With phonons alone in r2SCAN, at 300 K, we obtain for NiZnAl$_{4}$ in I4/mcm, #140 (spin-orbit: if heavy) a resistivity due to electron-phonon scattering at 300 K of 16.38 μΩ-cm and an electron mean free path at 300 K of 9.6 nm. With r2SCAN, we obtain for the (2 1 1) facet of Nb$_{3}$Al$_{2}$ in P4/mbm, #127 a work function Φ of 4.40 eV. Calculations on Zr$_{3}$ZnN in Cmcm, #63 with r2SCAN yield a total magnetic moment per atom of 0.00 μB per atom. With r2SCAN, we obtain for Y$_{3}$TeSe$_{3}$ in I4$_{1}$32, #214 a rigidity modulus of 29 GPa and an elastic modulus (E) of 72 GPa. Calculations on Cd$_{5}$OS$_{4}$ in I$\bar{4}$m2, #119 with r2SCAN yield a total magnetic moment per atom of 0.00 μB per atom. With r2SCAN+rVV10, we obtain for RbDy2Cl7 in Pnma a calculated density of 4.01 g/cm^3 and a decomposition energy ΔE$_{d}$ (compound minus competing phases) of -23 meV/atom. Calculations on Tl$_{2}$Hg$_{3}$Te$_{4}$ in C2/c, #15 with HSE06 yield a hole Fermi surface complexity factor (HSE06) of 1.1, a smallest principal hole effective mass (HSE06) of 0.21 m₀, a largest eigenvalue of the HSE06 hole effective mass tensor of 1.24 m₀, a min[E$_{VB1}$(k) − E$_{VB2}$(k)] for the top two valence bands near the VBM (HSE06) of 0.40 eV, an assured p-type complexity factor at the HSE06 level of 1.1 and an assured hole density-of-states effective mass (HSE06) of 0.44 m₀. Calculations on Mg3HgS4 in Pmn21 with r2SCAN yield a bulk modulus B$_{0}$ of 59 GPa. Calculations on LiTi$_{3}$N$_{4}$ in Cmmm, #65 with r2SCAN yield a rigidity modulus of 192 GPa and an elastic modulus (E) of 457 GPa. With r2SCAN, we obtain for Hf2Zr2AuC3 in P63/mmc an E$_{f}$ of -0.94 eV per atom. With r2SCAN, we obtain for the (01$\bar{1}$2) facet of berlinite-type BPO$_{4}$ a surface energy σ of 1.09 J/m². With HSE06 with independent particles, at long wavelengths, we obtain for MnSiO$_{3}$ in C2/c, #15 a zero-frequency IPA birefringence from the HSE06 band structure of 0.026 and a static refractive index (HSE06, independent-particle approximation) of 1.69. Measurements on MnSiO3 (rhodonite, P-1) find a size of the birefringence of 0.013 (single crystal, at 589 nm) and a refractive index of 1.733 (at 589 nm). Calculations on chalcopyrite LiInSe$_{2}$ in I$\bar{4}$2d, #122 with r2SCAN+rVV10 yield a cell volume per atom of 25.8 Å³ per atom. With HSE06, we obtain for CaGeO$_{3}$ perovskite in Pnma, #62 a computed band gap of 3.98 eV. Calculations on SnS$_{2}$ in R$\bar{3}$m, #166 with r2SCAN+rVV10 yield a total magnetic moment per atom of 0.00 μB per atom. Calculations on Sr2CdP2 in Cmc21 with r2SCAN+rVV10 yield a bulk modulus B$_{0}$ of 50 GPa. With r2SCAN, we obtain for InTa$_{3}$O$_{9}$ in P2$_{1}$/m, #11 a computed band gap of 3.49 eV. Calculations on ordered Mg$_{0.5}$Cd$_{0.25}$Zn$_{0.25}$O in I$\bar{4}$2m, #121 (temperature: 300, mass of: O, mass: 92.0) with Boltzmann equation in the hybrid HSE06, with O's mass set to 92 yield a direction-averaged lattice thermal conductivity κ$_{lat}$ at 300 K from the HSE06 phonon BTE with one element's atomic mass altered of 17.42 W/(m K), a largest eigenvalue of the κ$_{l}$ tensor at 300 K (Peierls–Boltzmann equation, HSE06, mass of one species rescaled) of 18.66 W/(m K), a HSE06 Boltzmann-transport lattice thermal conductivity κ$_{l}$ along the poorest-conducting direction at 300 K after mass substitution on one element of 14.95 W/(m K), a κ$_{ph}$ along the most conductive direction divided by κ$_{ph}$ along the least conductive at 300 K (Peierls–Boltzmann equation, HSE06, one element's mass artificially changed) of 1.25, an isotopically pure κ$_{lat}$ at 300 K (orientational average, phonon BTE, HSE06, mass substitution on one element) of 17.83 W/(m K) and a HSE06-BTE average phonon linewidth normalized by frequency at 300 K with mass substitution on one element of 0.72 %. With a fit to the RPA's screening (on r2SCAN's bands), we obtain for La$_{2}$Sn$_{2}$O$_{7}$ in Fd$\bar{3}$m, #227 an inverse screening length of 1.42 Å⁻¹. Calculations on orthorhombic Sr$_{2}$Si (carriers: holes) with HSE06 with spin-orbit coupling where it matters, averaged at 300 K, over all directions yield a HSE06 mean hole effective mass m$_{h}$* of 0.669 m₀. With r2SCAN, we obtain for Sc$_{2}$Mg$_{3}$Ag$_{3}$ in R3m, #160 an E$_{f}$ of -0.20 eV per atom. Calculations on AgTiF$_{6}$ in P$\bar{1}$, #2 with HSE06 yield a cell volume per atom of 15.8 Å³ per atom. Measurements on AgTiF6 (P-1) find a volume of 14.10 Å³/atom (diffraction). Calculations on Sc$_{3}$GaO$_{6}$ in Ia$\bar{3}$, #206 with r2SCAN+U yield a bulk modulus B$_{0}$ of 186 GPa. Calculations on the (1 1 1) facet of HfTa$_{4}$Re$_{5}$ in P4/mmm, #123 with r2SCAN yield a work function Φ of 4.49 eV.